Calculated properties

Task: estimate the PBE+D3(BJ) result for rhombohedral InSb3Te6 [#160].
Answer: V/N 31.1 Å³/atom

Task: estimate the PBEsol+U result for monoclinic AlInCu2O4 [#10].
Answer: conduction-band effective mass 0.47 mₑ

Q: What does PET-OMat-S (machine-learned potential) give for β-Sn3N4?
A: The second-order elastic constant C44 is 20.34 GPa, the isotropic Poisson ratio (VRH) is 0.377, the Vickers hardness predicted by an empirical model is 4.430 GPa, the longitudinal wave velocity of the polycrystalline aggregate is 5.105 km/s, the transverse sound velocity vt of the polycrystalline aggregate is 2.268 km/s and the elastic Debye temperature θD is 295.5 K.
Measurements on Sn3N4 (γ, spinel, Fd-3m) find a Vickers hardness of 11 GPa.

Q: What does PBE give for monoclinic NiCo4Si10 [#12] (-2.4% uniaxial strain along [010])?
A: The maximum first-shell bond length around nickel is 2.359 Å and the strain averaged over the two transverse directions is 0.836 %.

Task: estimate the PET-MAD-S 1.6 (machine-learned potential) result for cubic InAl3N4 [#221].
Answer: incompressibility 254 GPa

Q: What does PBE+D3(BJ) give for hexagonal GaHgTe2 [#187]?
A: The DOS near EF (about ±0.2 eV) is 0.212 states/eV per atom.

Q: What does PBEsol give for orthorhombic AlGa3N2As2 [#35] (+1% biaxial strain in the (001) plane)?
A: The cell parameter a is 7.185 Å, the lattice parameter b is 7.261 Å, the c is 5.013 Å, the density ρ is 5.258 g/cm3, the average nearest-neighbor distance ⟨dNN⟩ is 2.107 Å and the minimum distance from Ga to its nearest neighbors is 2.076 Å.

Q: What does PBEsol give for hcp Al [P63/mmc] (remark: doubtful: it includes the strain energy of another functional's geometry)?
A: The energy relative to the face-centred cubic (fcc) structure is 33.89 meV atom⁻¹.

Task: estimate the PBE result for monoclinic Ge2SSe3 [#5] (-1.6% uniaxial strain along [001]).
Answer: cell parameter a 11.15 Å, lattice parameter b 6.038 Å, c 5.857 Å, density ρ 4.046 g/cm3, average nearest-neighbor distance ⟨dNN⟩ 2.330 Å and minimum distance from Ge to its nearest neighbors 2.263 Å

Task: estimate the PBEsol result for Rb2PbCuBr6 [Fm-3m] (remark: doubtful).
Answer: DOS near EF (about ±0.2 eV) 0.198 states/eV per atom

Q: What does LDA give for monoclinic Sc4O3S3 [#10] (remark: doubtful: it includes the strain energy of another functional's geometry)?
A: The formation energy from the elements is -2.69 eV per atom.

Task: estimate the HSE06@PBE result for cubic CsBr [#221] (on the lattice of CsCl).
Answer: computed min. direct gap 5.734 eV
As measured, unstrained CsBr (Pm-3m) has a band gap of 7.3 eV.

Task: estimate the vdW-DF-C09 result for hexagonal BiLi3 [#194] (+0.8% uniaxial strain along [11-20]).
Answer: lowest optical-branch frequency at the BZ center (negative for an imaginary mode) 36.93 1/cm

Task: estimate the PET-MAD-S 1.6 (machine-learned potential) result for SnZnGe2N4 [Cm] (remark: without LO-TO splitting).
Answer: maximum zone-center phonon frequency (no LO-TO splitting) 839 1/cm

Q: What does PBE give for cubic TlMgH3 [#221] (+1% biaxial strain in the (110) plane)?
A: The V/N is 13.4 Å³/atom.

Task: estimate the PBE+SOC result for trigonal NbHf5N6 [#164].
Answer: DOS near EF (about ±0.4 eV) 0.322 states/eV per atom

Task: estimate the SCAN result for tetragonal Pb2Si3Ge5 [#119] (remark: doubtful: it includes the strain energy of another functional's geometry).
Answer: formation energy from the elements 0.16 eV per atom

Task: estimate the LDA result for rhombohedral GeBi2Te4 [#166].
Answer: computed Eg 0.36 eV
As measured, it has a band gap of 0.2 eV (0 K).

Task: estimate the r2SCAN result for rhombohedral ScLu2YO6 [#146] (+1% biaxial strain in the (11-20) plane, other dimensions held).
Answer: conduction-band effective mass 0.53 mₑ

Task: estimate the PBE+D3(BJ) result for MgO [Fm-3m].
Answer: V/N 9.5 Å³/atom
Experimentally, it has a volume of 9.34 Å³/atom (diffraction).

Q: What does PBE give for a 2D sheet of HfSTe (+0.5% biaxial strain in its plane) (remark: doubtful)?
A: The E_vac − EF is 4.58 eV.

Task: estimate the PBE+D3(BJ) result for trigonal MoW3Se6Te2 [#156] (-0.75% biaxial strain in the (0001) plane).
Answer: hole eff. mass (directional harmonic avg.) 1.059 mₑ, elastic strain energy 1.669 meV atom⁻¹ and half-trace of the in-plane stress tensor (compression negative) -1.641 GPa

Task: estimate the HSE06@PBE result for cubic ZnMg3O4 [#221] (-1.6% biaxial strain in the (001) plane).
Answer: computed Eg 4.03 eV

Task: estimate the PBEsol result for monoclinic SnSiO4 [#3].
Answer: conduction-band effective mass 0.46 mₑ